Cs2PdCl4 (P4/mmm) was studied in r2SCAN, where its volume per atom equals 37.5 A^3/atom. When it is measured, the volume is 36.76 Å³/atom (diffraction).